C16H10Br12 (P-1): theory against experiment

Volume. Calculations give 16.63 Å³/atom with r2SCAN+rVV10. In the lab it is 17.33 Å³/atom (298 K, diffraction).